Calculated properties

AlNb₃TiW₃ in R3 / r2SCAN-L / density of states N(E) averaged over approximately EF ± 0.2 eV 0.602 states/eV per atom
Ba2GaO3Br in P4/nmm / GGA-PBEsol (remark: doubtful: the cell is unstable against strain in DFT) / arithmetic mean of the Voigt and Reuss shear moduli 29.86 GPa / E_Hill 73.02 GPa / C11 111.3 GPa / C12 69.37 GPa / C13 25.66 GPa / C33 33.25 GPa
CoNi₃ in P6̄m2, under biaxial strain of +1.5% in the (0001) plane, other dimensions fixed / N12 / magnetic moment per atom 0.8 μB/atom [measured: unstrained CoNi3 (alloy, Fm-3m): saturation moment per atom = 0.9625 μB (magnetic induction)]
Mg₂Pb₃S₈Sn₃ in Cm / PET-OMAD-S (machine-learned potential) (remark: without LO-TO splitting) / maximum zone-center phonon frequency (no LO-TO splitting) 279 1/cm
AuMnS₂ in C2/c / MACE-MPA-0 (machine-learned potential) / mean atomic volume 19 Å³/atom
ordered Cd₀.₄Hg₀.₆Te₀.₁S₀.₃Se₀.₆ in Pm / B1WC (remark: doubtful) / computed bandgap 0.2 eV
V4Pd4AgAu3 in C2 / WC (remark: doubtful: it includes the strain energy of another functional's geometry) / formation energy -0.1 eV/atom
pyrite-type O₂Pb, +3% strain applied along the [001] axis / GGA-PBEsol / computed bandgap 0.0 eV [measured: unstrained O2Pb (β, P42/mnm): optical gap = 1.7 eV]